rhombohedral ZnSiO<sub>3</sub> (zinc metasilicate) in R32 was studied in DFT-r2SCAN, where its electron band mass equals 0.34 m₀.
Within PET-MAD-S 1.6 (machine-learned potential), orthorhombic Ti<sub>2</sub>Rh<sub>2</sub>Co<sub>3</sub>Ni in Fmmm (-1.2% uniaxial strain along [001]) is found to have a lowest zone-center optical phonon frequency (negative if imaginary) of 95.86 cm⁻¹.
Within DFT-HSE06, Sn3PbGe4Si4 in P1 is found to have an energy of mixing ΔE<sub>mix</sub> (reference states: SnGeSi and PbGeSi, both in space group C2/m) of 3.149 meV/atom.
orthorhombic ZnGe in Cmc2<sub>1</sub> was studied in PET-OMAD-S (machine-learned potential), where its volume per atom equals 19.6 Å³ per atom.
Within DFT-HSE06, V6In2N in Fm-3m is found to have a calculated band gap of 0.00 eV.
Within DFT-r2SCAN, ZrTiBSe in R3m is found to have a room-temperature resistivity of 40.8 micro-ohm cm.
Within DFT-PBEsol, cubic NaCdBi in F-43m is found to have a formation enthalpy of -0.19 eV/atom.
Within PET-MAD-S 1.6 (machine-learned potential), tetragonal YPt<sub>3</sub>P in P4mm is found to have a polycrystalline shear modulus in the Voigt-Reuss-Hill approximation of 56.79 GPa, a VRH-averaged elastic modulus E of 152.0 GPa, an elastic constant C<sub>11</sub> of 221.1 GPa, an elastic constant C<sub>12</sub> of 102.4 GPa, an elastic constant C<sub>13</sub> of 130.8 GPa and an elastic constant C<sub>33</sub> of 256.5 GPa.
Within DFT-r2SCAN, tetragonal MgSc<sub>2</sub>ZrO in P4/mmm is found to have a unit-cell parameter a of 4.436 angstrom, a c of 4.559 angstrom, a theoretical density of 4.099 g/cm³ and an average nearest-neighbor distance ⟨d<sub>NN</sub>⟩ of 2.414 angstrom.
HfSnTe₆Zr in P312 was studied in rVV10, where its density of states within about 0.2 eV of the Fermi energy equals 0.716 states/eV per atom, its polycrystalline shear modulus in the Voigt-Reuss-Hill approximation equals 12.74 GPa, its VRH-averaged elastic modulus E equals 33.60 GPa, its elastic constant C<sub>11</sub> equals 56.50 GPa, its elastic constant C<sub>12</sub> equals 24.23 GPa and its elastic constant C<sub>13</sub> equals 20.05 GPa.
hexagonal Y<sub>3</sub>CdAl<sub>3</sub>Ge<sub>2</sub> in P-62m was studied in DFT-HSE06, where its calculated band gap equals 0.00 eV.
open-framework elemental silicon (Si24) in Cmcm (+2.25% shear strain between [010] and [001]) was studied in DFT-HSE06, where its calculated direct gap E<sub>g</sub>,dir equals 1.092 eV, its strain energy equals 1.314 meV/atom and its τ equals 0.865 GPa. When unstrained Si (Cmcm) is measured, the smallest direct gap is 1.39 eV (powder, optical absorption edge).
Within PET-OMat-S (machine-learned potential), hexagonal ThTlInF<sub>6</sub> in P-6 (+3% biaxial strain in the (0001) plane) is found to have a volume per atom of 18.9 Å³ per atom.
Within DFT-PBEsol, triclinic BaCaSn in P-1 is found to have a volume per atom of 37.2 Å³ per atom.
tetragonal In<sub>2</sub>SSe<sub>2</sub> in I4<sub>1</sub>md was studied in N12, where its one-third of the trace of the high-frequency dielectric tensor equals 5.083 and its mean long-wavelength refractive index equals 2.255.
A-type lanthanum(III) oxide (+1.5% uniaxial strain along [1-100]) was studied in DFT-r2SCAN (remark: without LO-TO splitting), where its ω<sub>max</sub>(Γ) equals 442 cm⁻¹. Experiment gives unstrained La2O3 (P-3m1) a highest zone-centre phonon of 408 cm⁻¹ (single crystal, Raman spectroscopy).
Within WC, orthorhombic Al<sub>4</sub>NP<sub>2</sub>As in Pmm2 (+1% uniaxial strain along [001]) is found to have a calculated band gap of 0.71 eV.
Within DFT-PBEsol, cubic ScTiMo<sub>4</sub> in F-43m (remark: without LO-TO splitting) is found to have an ω<sub>max</sub>(Γ) of 346 cm⁻¹.
ZrTiS4 in P2/m was studied in HSE12s, where its calculated direct gap E<sub>g</sub>,dir equals 1.256 eV.
Within DFT (LDA), perovskite KZnF3 in Pm-3m is found to have a volume per atom of 12.6 Å³ per atom. When it is measured, the volume is 13.29 Å³/atom (diffraction).
monoclinic Li<sub>2</sub>In<sub>2</sub>TeSe<sub>3</sub> in C2 was studied in DFT-PBEsol, where its polycrystalline transverse sound velocity equals 1.655 km s⁻¹ and its Debye temperature from elastic constants equals 183.2 K.
Within DFT-HSE06, orthorhombic B<sub>5</sub>N<sub>3</sub>PAs in Imm2 (at 8 GPa) is found to have a calculated direct gap E<sub>g</sub>,dir of 1.224 eV.
Within DD-r2SCANH+SOC, cubic Ba<sub>2</sub>ZrPtO<sub>6</sub> in Fm-3m is found to have a calculated band gap of 3.58 eV.
Ba2AlO3Cl in P4/nmm was studied in BEEF-vdW, where its orientationally averaged effective hole mass (harmonic average) equals 1.569 m₀.
Within AM05, BaSrMgMoO6 in F-43m is found to have a one-third of the trace of the high-frequency dielectric tensor of 4.865, a mean long-wavelength refractive index of 2.206 and an extraordinary minus ordinary refractive index of 0.000.
InAl4Sb3As2 in R3m (on the lattice of GaAl4Sb3As2) was studied in HISS+SOC, where its calculated band gap equals 1.33 eV.
monoclinic Ga<sub>2</sub>Al<sub>2</sub>Te<sub>3</sub>S<sub>3</sub> in Cm was studied in rVV10, where its polycrystalline shear modulus in the Voigt-Reuss-Hill approximation equals 16.21 GPa, its VRH-averaged elastic modulus E equals 41.88 GPa, its largest normal-mode wavenumber at the simulation cell's Brillouin-zone center equals 346.9 cm⁻¹, its energy of mixing ΔE<sub>mix</sub> (reference states: GaAlS<sub>3</sub> and GaAlTe<sub>3</sub>, both in space group Cmc21) equals 43.87 meV/atom and its Hill-averaged Poisson ratio equals 0.292.
Within PET-OMat-S (machine-learned potential), tetragonal YBaCuFeO<sub>5</sub> in P4mm (+2% uniaxial strain along [001]) (remark: not the ground state; without LO-TO splitting) is found to have an ω<sub>max</sub>(Γ) of 600 cm⁻¹. When unstrained YBaCuFeO5 (alloy, P4/mmm) is measured, the highest zone-centre phonon is 675 cm⁻¹ (300 K, Raman).
Within DFT-r2SCAN, Au2Cu2SnSb in I4mm is found to have a unit-cell parameter a of 4.211 angstrom, a c of 12.48 angstrom, a theoretical density of 11.42 g/cm³ and an average nearest-neighbor distance ⟨d<sub>NN</sub>⟩ of 2.688 angstrom.
Within DFT-r2SCAN, trigonal AuGa<sub>4</sub>AlSb<sub>6</sub> in P3m1 is found to have a volume per atom of 29.0 Å³ per atom.
orthorhombic W<sub>3</sub>MoCo<sub>2</sub> in Fmm2 was studied in DFT-PBEsol, where its room-temperature resistivity equals 62.9 micro-ohm cm.
ZrSiC2 in Pmn21 was studied in DFT-r2SCAN, where its calculated band gap equals 0.00 eV.